{"formula": "Ba2IO5", "sg": "C2, No. 5", "xc": "PBEsol", "computed E_g [eV]": 0.00}
{"formula": "AgAl2AuSe4", "sg": "I-4, No. 82", "xc": "PBEsol+D3", "computed E_g [eV]": 0.58}
{"formula": "AlCuRu", "sg": "P4/nmm, No. 129", "xc": "r2SCAN", "computed E_g [eV]": 0.00}
{"formula": "TaZn3", "sg": "P-6m2, No. 187", "xc": "WC", "computed E_g [eV]": 0.00}
{"formula": "MgScPt", "sg": "I4mm", "case": "on the lattice of MgScNi", "xc": "r2SCAN", "computed E_g [eV]": 0.00}
{"formula": "monoclinic wolframite NbO4Sc", "xc": "r2SCAN0", "computed E_g [eV]": 6.24, "experiment": "band gap = 4.8 eV (monoclinic wolframite-type, powder, UV-vis diffuse reflectance)"}
{"formula": "β-Sn", "xc": "optB86b-vdW", "computed E_g [eV]": 0.00, "experiment": "band gap = 0 eV (a metal, no gap)"}
{"formula": "S2Y", "sg": "C2/m, No. 12", "xc": "vdW-DF3-opt2", "computed E_g [eV]": 1.82}